Simulation summary

Crystal & Space group & System & Method & Remark & Result & lab value \\
\hline
thorium magnesium hydride (ThMgH6) & R-3m & temperature: 600, doping: 21 & r²SCAN & - & electron conductivity effective mass at n = 10²¹ cm⁻³ and 600 K 0.76 mₑ; N_v*K* at 600 K for an electron density of 10²¹ cm⁻³ 5.7; maximum n-type power factor along the best axis at 600 K (τ = 10 fs) 60.5 μW/(cm K²); inertial (conductivity) effective mass at 10²¹ holes/cm³ and 600 K 1.42 mₑ; Fermi surface complexity factor at a hole concentration of 10²¹ cm⁻³ and 600 K 7.2; peak thermoelectric power factor (PF) for holes along the most favourable axis at 600 K with a constant relaxation time of 10 fs 90.7 μW/(cm K²) & - \\
potassium tin arsenide (K2SnAs2) & Ibam & - & r²SCAN+rVV10 & - & lowest zone-center optical phonon frequency 52 1/cm; ω_max(Γ) with LO–TO splitting 238 1/cm & - \\
NbBO4 & I41/amd & - & r²SCAN+rVV10 & - & formation energy -2.9 eV atom⁻¹ & - \\
thallium lanthanum tin telluride (TlLaSnTe3) & Imm2 & - & r²SCAN+rVV10 & - & crystallographic density D_x 6.65 g/cm³; E_hull (compound itself excluded from the hull) 35 meV/atom; atomization energy per atom 3.87 eV atom⁻¹ & - \\
lithium nickel silicide (Li2Ni3Si4) & P-3m1 & - & r²SCAN & - & net spin moment 0.0 Bohr magnetons per atom & - \\
La2GeSiSe & R3m & - & r²SCAN+rVV10 & - & crystallographic density D_x 6.08 g/cm³; E_hull (compound itself excluded from the hull) -4 meV/atom; atomization energy per atom 5.40 eV atom⁻¹; DOS at E_F 0.39 per eV per atom & - \\
hafnium selenide (HfSe3) & P2_1/m & - & HSE06 & - & calculated E_g 0.9 eV & band gap = 1.02 eV \\
HgO2 & Pbca & - & r²SCAN & - & high-frequency dielectric constant ε_∞ 5.19 & - \\
NaLi(BF4)2 & P-4 & - & r²SCAN+rVV10 & - & formation energy -3.1 eV atom⁻¹ & - \\
potassium tin oxide (K2SnO2) & Pbcn & gap: HSE06, wavelength: 589, thickness: 500 & r²SCAN with independent particles and HSE06's gap & - & linear absorption coefficient at a wavelength of 589 nm 0.00 per μm & - \\
intermetallic Ba3Pt2 & P4/mbm & - & r²SCAN & - & net spin moment 0.0 Bohr magnetons per atom & - \\
intermetallic PaHfMo2 & Fm-3m & - & r²SCAN & - & formation energy 0.0 eV atom⁻¹ & - \\
KAs4O6Br & P6/mmm & - & r²SCAN+rVV10 & - & lowest zone-center optical phonon frequency 34 1/cm; ω_max(Γ) with LO–TO splitting 810 1/cm & - \\
Na2GeO3 & Cmc2_1 & - & r²SCAN & - & V/N 14 Å³ per atom & volume = 13.78 Å³/atom (diffraction) \\
scandium cadmium oxide (Sc3CdO) & Pm-3m & - & r²SCAN & - & electrical resistivity at 300 K 24 μΩ·cm & - \\
γ′-Fe3NiN & - & - & r²SCAN & - & net spin moment 1.8 Bohr magnetons per atom & saturation moment per atom = 1.44 μB \\
radium samarium tantalum oxide (Ra2SmTaO6) & Fm-3m & - & HSE06 & 4f levels left out & calculated lowest direct bandgap 4.99 eV & - \\
SrPd2Tl2 & I4/mmm & wavelength: 633, thickness: 10 & GGA-PBEsol & - & chroma 24; solar absorptance of a flat surface 36 %; visible light transmittance of a 10 nm thick film 48 %; hyperbolic window width ΔE 0.00 eV & - \\
RbTlSb2Te4 & R-3m & - & r²SCAN+rVV10 & - & crystallographic density D_x 6.18 g/cm³; E_hull (compound itself excluded from the hull) 1 meV/atom; atomization energy per atom 2.77 eV atom⁻¹ & - \\
lithium tin fluoride (LiSnF3) & P4mm & - & r²SCAN & - & net spin moment 0.0 Bohr magnetons per atom & - \\
elpasolite Cs2KLuF6 & - & - & HSE06, on the structure from r²SCAN, of the electrons alone, at long wavelengths & - & index of refraction calculated with HSE06 1.451; Δn (HSE06) 0.000 & - \\
AlPS4 & I222 & - & HSE06 & - & calculated lowest direct bandgap 3.75 eV & - \\
NaBrF4 & I4/mcm & - & DD-r²SCANH with spin-orbit coupling & - & energy by which the lowest direct gap exceeds the band gap with the DD-r2SCANH functional 0.00 eV & - \\
chalcopyrite ZnSiP2 & I-42d & - & G0W0 with spin-orbit coupling & - & calculated E_g 2.2 eV & band gap = 2.13 eV (77 K, pseudodirect, possibly indirect or defect-related; E perpendicular to c, absorption) \\